DFT results

CaGa3Al4 in P4/mmm, on the lattice of SrGa3Al4 by LDA => calculated band-gap energy 0.0 eV
orthorhombic SrZnO2 in Cmcm, no. 63, using the BaZnO2 cell parameters by B1WC => calculated band-gap energy 2.9 eV; vs measured: SrZnO2 (Pnma): band gap = 3.95 eV (nanostructure, optical absorption edge)
rock-salt NaCl in Fm-3m, no. 225 by QSGW => calculated band-gap energy 9.4 eV; vs measured: band gap = 8.8 eV (cubic)
orthorhombic Sc2PdCuAl4 in Amm2, no. 38, using the Y2PdCuAl4 cell parameters by N12 => calculated band-gap energy 0.0 eV
CrSbF6 in R-3 by HSE (remark: doubtful: it relaxed to a cell whose proportions differ from the given one's by over 8%) => calculated band-gap energy 4.3 eV
A15 Mo3Ir, -2% uniaxial deformation along [111] by GGA-PBEsol => calculated band-gap energy 0.0 eV; vs measured: unstrained Mo3Ir (Pm-3n): band gap = 0 eV (a metal, no gap)
trigonal NiCo2Si2 in P3m1, no. 156 by r2SCAN+rVV10 => calculated band-gap energy 0.0 eV
Cd4AsP7 in P2 by HSE => calculated band-gap energy 1.3 eV
ZrAu2Al in P63/mmc by HSE => calculated band-gap energy 0.0 eV
trigonal ordered In0.75Al0.25P0.5As0.5 in P3m1, no. 156 by TASK => calculated band-gap energy 1.6 eV
tetragonal zircon BiVO4 by HSE03 => calculated band-gap energy 3.5 eV
tetragonal ordered Sr0.5Ca0.5O in P4/mmm, no. 123, superlattice period 3 + 3 by HSE => calculated band-gap energy 4.9 eV
tetragonal La3O4I in P4/mmm, no. 123 by r²SCAN => calculated band-gap energy 3.3 eV
monoclinic Li2PbGeTe2SSe in Cm, no. 8 by r²SCAN => calculated band-gap energy 1.6 eV
orthorhombic ordered Mg0.75Zn0.25O in Pmm2, no. 25, under 4 GPa by LC-ωPBE => calculated band-gap energy 8.9 eV
MoTiSiGe3 in C2, -2.25% biaxial strain in the (010) plane, other dimensions held by HSE => calculated band-gap energy 0.0 eV
Sc2InAl2N5 in R-3m by HSE => calculated band-gap energy 2.0 eV
tetragonal ZrNbSe4 in I-4m2, no. 119, -0.5% uniaxial deformation along [001] by GGA-PBEsol => calculated band-gap energy 0.0 eV
tetragonal SrHgF4 in P4/mmm, no. 123, using the CaHgF4 cell parameters by r²SCAN => calculated band-gap energy 3.1 eV
Ca2ZnNi2 in Immm, +1.6% biaxial strain in the (100) plane, other dimensions held by HSEsol => calculated band-gap energy 0.0 eV
rhombohedral HfMoC2 in R3m, no. 160 by HSE => calculated band-gap energy 0.0 eV
Li4ZnN2 in R-3m by GGA-PBEsol => calculated band-gap energy 1.1 eV
Cs2RbScF6 in Fm-3m by evGW0@r2SCAN => calculated band-gap energy 10.6 eV
rhombohedral AlBP2 in R3m, no. 160, under 4 GPa by PBE0 => calculated band-gap energy 1.8 eV